First-principles data

Ir2Si3 in P21/m by r²SCAN => calculated bandgap energy 0.00 eV
Chevrel-phase Mo3Se4 by r2SCAN+rVV10 => calculated bandgap energy 0.00 eV; vs experimental value: band gap = 0 eV (Chevrel phase, a metal, no gap)
BiInCsSb3 in Pnma by HSE06 => calculated bandgap energy 0.65 eV
LiAlSiTe4 in I-4 by r²SCAN => calculated bandgap energy 1.67 eV
GaAgTeS in I212121 by HSE06 => calculated bandgap energy 1.57 eV
BaSrMg4BiAs3 in C2/m by HSE06 => calculated bandgap energy 1.30 eV
Mn2HF3 in P2/m by r2SCAN+U => calculated bandgap energy 3.19 eV
Li2NiIr2Zn in Amm2 by r²SCAN => calculated bandgap energy 0.00 eV
SnTi2HfO7 in Cm by HSE06 => calculated bandgap energy 2.53 eV
V2TiO4 in Pnma by r2SCAN+U => calculated bandgap energy 1.37 eV
1T-GeS2 in P-3m1 by HSE06+D3 => calculated bandgap energy 1.47 eV; vs experimental value: GeS2 (phase not stated): band gap = 3.4 eV
Ta3ScO6 in P-62m by HSE06 => calculated bandgap energy 1.59 eV
AlY2Te2Cl5 in C2/m by r²SCAN => calculated bandgap energy 2.72 eV
GaInN2 in I-42d by HSE06 => calculated bandgap energy 1.50 eV; vs experimental value: In0.5Ga0.5N (alloy, wurtzite, P63mc): band gap = 1.75 eV (film, 295 K, optical absorption)
InPtNa2 in F-43m by r²SCAN => calculated bandgap energy 0.00 eV
Mo2WBi8TeO24 in P21 by HSE06 => calculated bandgap energy 3.13 eV
SnYNaTe3 in C2/m by HSE06 => calculated bandgap energy 0.83 eV
MgGa2Te4 in P-42m by HSE06 => calculated bandgap energy 1.48 eV
Re2W in P63/mmc by optB86b-vdW => calculated bandgap energy 0.00 eV
TaBP2O9 in P2/c by HSE06 => calculated bandgap energy 5.52 eV
Mo2NaCs3O8 in P-3m1 by HSE06 => calculated bandgap energy 6.06 eV
CaMg3C4O12 in R32 by DD-r2SCANH => calculated bandgap energy 9.66 eV
CdMg3S4 in P-43m by HSE06 => calculated bandgap energy 3.77 eV
Ge3N4 in P-43m by HSE06 => calculated bandgap energy 3.16 eV